- beta-FeP$_4$, -3% equibiaxial strain in (001): DFT-PBEsol electron effective mass 0.59 mₑ
- Sn2Ge3SeTe4 [Cm]: DFT-PBEsol atomic volume 27.6 Å³ per atom
- InFe$_3$O$_6$ [#146], +2% equibiaxial strain in (0001): SevenNet-l3i5 (machine-learned potential) strain energy 8.739 meV atom⁻¹, mean in-plane stress (negative in compression) 6.200 GPa
- VMn [Pm-3m]: PET-OMat-S (machine-learned potential) (remark: without LO-TO splitting) highest-frequency Γ mode without LO–TO splitting 246 cm-1
- SrCaRu$_2$O$_6$ [#44], uniaxial strain ε = +0.75% along [100]: SevenNet-l3i5 (machine-learned potential) atomic volume 12.3 Å³ per atom
- W$_3$Ag [#10], +3% equibiaxial strain in (010): PET-OMAD-S (machine-learned potential) strain energy 34.27 meV atom⁻¹, mean in-plane stress (negative in compression) 10.75 GPa
- Ba$_2$SbVO$_6$ [#123], in the ferromagnetic phase: hybrid DFT (HSE06) maximum atom-resolved spin moment 1.671 Bohr magnetons
- Na$_4$PbO$_3$ [#9]: MACE-MPA-0 (machine-learned potential) Voigt–Reuss–Hill shear modulus 12.51 GPa, Young's modulus (Voigt–Reuss–Hill average) 32.41 GPa, Poisson's ratio (Voigt–Reuss–Hill average) 0.295, speed of sound (longitudinal, polycrystalline) 3.284 km/s, polycrystalline shear wave velocity 1.770 km/s, Debye temperature (elastic) 224.3 K
- HfZr$_2$Ti$_3$N$_6$ [#12], -1.5% biaxial strain in (001), no Poisson relaxation: DFT-PBEsol calculated energy gap 0.00 eV
- Ta2RuIrO8 [Cmmm]: DFT-PBE calculated energy gap 0.00 eV
- Ga4SeS3, sheet, -1.6% uniaxial strain in its plane, at right angles to a shortest lattice vector: HSE06@PBE calculated smallest direct gap 3.339 eV
- CdHg4S5 [I-4m2]: PW91 calculated energy gap 0.00 eV
- ordered Na$_{0.5}$Li$_{0.5}$S [#156]: DFT-PBE electron effective mass 0.51 mₑ
- NaLiSn$_4$As$_4$ [#10], -0.8% equibiaxial strain in (001): SCAN N(E) within ~0.2 eV of E$_F$ 0.262 states/eV per atom
- CuSnO$_2$, sheet, uniaxial strain ε$_{xx}$ = +1%, x ∥ shortest lattice vector: DFT-PBEsol (remark: doubtful) in-plane transverse strain -0.480 %
- Co$_2$NiPt$_3$ [#164]: DFT-PBE atomic volume 13.6 Å³ per atom
- cubic ZnS, -0.5% equibiaxial strain in (111): DFT-PBEsol strain energy 0.532 meV atom⁻¹, mean in-plane stress (negative in compression) -0.811 GPa
- PbSi$_4$C$_5$ [#82]: DFT (LDA) m$_h$* (harmonic average over directions) 0.511 mₑ
- CoAuInBi [#31]: MS2 N(E) within ~0.2 eV of E$_F$ 0.540 states/eV per atom
- Lu$_2$ScAlO$_6$ [#123]: DFT-PBEsol calculated smallest direct gap 2.500 eV
- Sc4InGaN6 [Pm]: MACE-MPA-0 (machine-learned potential) Voigt–Reuss–Hill shear modulus 107.7 GPa, Young's modulus (Voigt–Reuss–Hill average) 270.5 GPa, Poisson's ratio (Voigt–Reuss–Hill average) 0.256, speed of sound (longitudinal, polycrystalline) 7.771 km/s, polycrystalline shear wave velocity 4.448 km/s, Debye temperature (elastic) 653.7 K
- WCo3PtNi3 [P-4m2], -2% uniaxial strain along [110]: DFT (r2SCAN) net magnetic moment μ 0.56 μB/atom
- B$_7$N$_2$P$_3$As$_2$ [#44]: GFN1-xTB (tight binding) Voigt–Reuss–Hill shear modulus 137.0 GPa, Young's modulus (Voigt–Reuss–Hill average) 330.6 GPa, Poisson's ratio (Voigt–Reuss–Hill average) 0.206, calculated Vickers hardness (empirical relation) 20.69 GPa, speed of sound (longitudinal, polycrystalline) 9.748 km/s, polycrystalline shear wave velocity 5.931 km/s
- Ga$_2$Al$_3$BN$_6$ [#8]: DFT-PBE length of lattice vector a 11.24 Å, b-axis lattice constant 3.070 Å, lattice parameter c 7.346 Å, calculated density 4.279 g cm⁻³, average distance from each atom to its closest neighbor 1.805 Å, conventional unit cell angle β 105.2 deg
- MoS$_2$, sheet, biaxially strained in plane by +3%: DFT (LDA) (remark: without LO-TO splitting) highest-frequency Γ mode without LO–TO splitting 463 cm-1
- NaAgH2O2 [P21212]: DFT-PBEsol static ε$_r$ 13.1
- GaAl$_2$PAs$_2$ [#156]: hybrid DFT (HSE06) calculated smallest direct gap 2.068 eV
- anti-CdI2-type Ag$_2$O, +4.5% biaxial strain in (0001), no Poisson relaxation: PET-MAD-S 1.6 (machine-learned potential) strain energy 33.03 meV atom⁻¹, mean in-plane stress (negative in compression) 7.410 GPa
- fcc K: DFT-PBE atomic volume 63.3 Å³ per atom [experiment: K (Im-3m): volume 72.23 Å³/atom (78 K, diffraction)]
- ordered Ga$_{0.5}$Al$_{0.5}$N [#156], +3% equibiaxial strain in (0001): DFT (r2SCAN) m$_h$* (harmonic average over directions) 0.593 mₑ
- ordered W$_3$Ga$_{0.5}$Al$_{0.5}$ [#200]: AM05 calculated energy gap 0.00 eV
- MgGeN$_2$ [#160]: GW (G0W0 from PBE) calculated smallest direct gap 1.597 eV [experiment: MgGeN2 (Pna21): band gap 4.28 eV (film, optical transmittance)]